{"compound": "TiTaO4", "space_group": "Cmmm", "method": "GGA-PBE", "net moment [μB/atom]": 0.1}
{"compound": "TiNbGe4", "space_group": "F222", "system": "(110) surface, thickness t = 8.6 Å", "method": "GGA-PBE", "work function [eV]": 4.1}
{"compound": "TiCuAl4", "space_group": "I4/mmm", "method": "GGA-PBEsol", "remark": "doubtful", "density of states within about 0.4 eV of the Fermi level [states/eV per atom]": 0.746}
{"compound": "brookite titanium dioxide", "space_group": "Pbca", "method": "GGA-PBEsol", "volume [Å³/atom]": 11, "lab value": "volume 10.72 Å³/atom (diffraction)"}
{"compound": "HfMoCo2Si2", "space_group": "Pmn2_1", "method": "r²SCAN", "remark": "doubtful: it includes the strain energy of another functional's geometry", "energy of formation [eV/atom]": -0.6}
{"compound": "Pt3Hg", "space_group": "Pm-3m", "system": "(111) surface, thickness t = 11.6 Å", "method": "GGA-PBEsol", "surface energy [J/m2]": 1.3}
{"compound": "TiPtSe4", "space_group": "P-3m1", "system": "neutral vacancy on the Se sublattice (V_Se) (next to 3 Ti), calculated in a cell of 24 atoms", "method": "GGA-PBEsol", "density of states within about 0.4 eV of the Fermi level [states/eV per atom]": 0.457}
{"compound": "fcc tin", "system": "(111) surface, thickness t = 8.2 Å", "method": "GGA-PBE", "surface energy [J/m2]": 0.3, "lab value": "Sn (phase not stated): mean surface energy 0.68 J/m² (at melting point)"}
{"compound": "FeCoPt2", "space_group": "Cmmm", "method": "GGA-PBEsol", "energy of formation [eV/atom]": -0.1}
{"compound": "anatase-type zirconia", "system": "(110) surface, thickness t = 4.3 Å", "method": "GGA-PBE", "surface energy [J/m2]": 1.6, "lab value": "ZrO2 (monoclinic, P21/c): mean surface energy 2.9 J/m² (surface enthalpy, hydrated surface, averaged over facets, calorimetry on nanoparticles)"}
{"compound": "alpha-Ga4GeO8", "method": "GGA-PBEsol", "calculated widest gap near the Fermi level [eV]": 2.251, "calculated gap between filled and empty levels [eV]": 2.251}
{"compound": "Mg6SbAs3", "space_group": "Cm", "method": "PET-MAD-S 1.6 (machine-learned potential)", "energy of formation [eV/atom]": -0.7}